Mg2Mn2SeTe3 (P-4m2) by r²SCAN (remark: not the ground state) => V/N 31.2 Å³/atom
In6AlAs6Sb (R3m), at 2 GPa by r²SCAN => V/N 27.6 Å³/atom
Cu2NaK3As2 (Pm) by HSE06 => V/N 26.9 Å³/atom
Zr4NiCu (I422) by PBEsol => V/N 18.0 Å³/atom
WMoGe4 (Cmmm), P = 6 GPa by PET-OMat-S (machine-learned potential) => V/N 14.9 Å³/atom
Al5In2Sb7 (R3m) by PBEsol => V/N 30.7 Å³/atom
Be2Cd3SSe4 (R3m) by r²SCAN => V/N 23.3 Å³/atom
NbB2 (niobium diboride) (R-3m) by PBEsol => V/N 10.4 Å³/atom
B3AlN4 (Cm) by r²SCAN => V/N 7.4 Å³/atom
MnNb (Pm-3m) by MS2 => V/N 14.2 Å³/atom
Hf4ZnAlC2 (P-6m2) by SevenNet-0 (machine-learned potential) => V/N 16.8 Å³/atom
AlY5N6 (Cmmm) by r²SCAN => V/N 13.9 Å³/atom
Ag3AsO4 (silver(I) arsenate) (R3c) by PBEsol => V/N 14.2 Å³/atom [observed: Ag3AsO4 (P-43n): volume = 14.31 Å³/atom (diffraction)]
InCu4Sc (F-43m), +2.4% [001] uniaxial strain by r²SCAN => V/N 14.5 Å³/atom
AgPdSc (Fmm2) by PBEsol => V/N 17.2 Å³/atom
CuKCl2 (R-3m), -1% (0001) biaxial strain by PBEsol => V/N 34.8 Å³/atom
PtTiCa2O6 (I4/m) by MACE-MPA-0 (machine-learned potential) => V/N 11.8 Å³/atom
ZnPb2SSe2 (Imm2) by WC => V/N 24.5 Å³/atom
MgAgAs-type PdErSb by MACE-MPA-0 (machine-learned potential) => V/N 23.5 Å³/atom
HgAg2GeSe3Te (Cm), P = 1 GPa by r²SCAN => V/N 27.2 Å³/atom
K2RbH2F (I4/mmm), +1.5% (001) biaxial strain by PBEsol => V/N 22.4 Å³/atom
CuSrGe2 (R-3m) by MACE-MPA-0 (machine-learned potential) => V/N 21.5 Å³/atom
ScK2CsP2O8 (P-3m1) by LDA => V/N 13.9 Å³/atom [observed: volume = 14.72 Å³/atom (293 K, diffraction)]
Ti4CuHg3 (I4/mmm) by MACE-MPA-0 (machine-learned potential) => V/N 17.7 Å³/atom
Ti2RhPtGa2 (P-6m2) by LDA => V/N 14.3 Å³/atom
RbBrF2 (P6_3/mmc) by BLYP (remark: doubtful: it relaxed to a cell whose proportions differ from the given one's by over 8%) => V/N 29.4 Å³/atom
Al4Te4BrClI2 (P1) by r2SCAN+D3(BJ) => V/N 35.4 Å³/atom
Nb3TaSe2 (P4mm), -3% (001) biaxial strain by vdW-DF3-opt2 => V/N 18.3 Å³/atom
Mo3Ta (P4/nmm) by LDA => V/N 15.6 Å³/atom
InGaAs2 (Cm) by PBEsol+D3(BJ) => V/N 24.6 Å³/atom
MoZr2HfN4 (P-6m2) by HSE06 => V/N 11.2 Å³/atom
HgCdS2 (I-42d), +0.5% (100) biaxial strain by SevenNet-0+D3(BJ) (machine-learned potential) => V/N 25.8 Å³/atom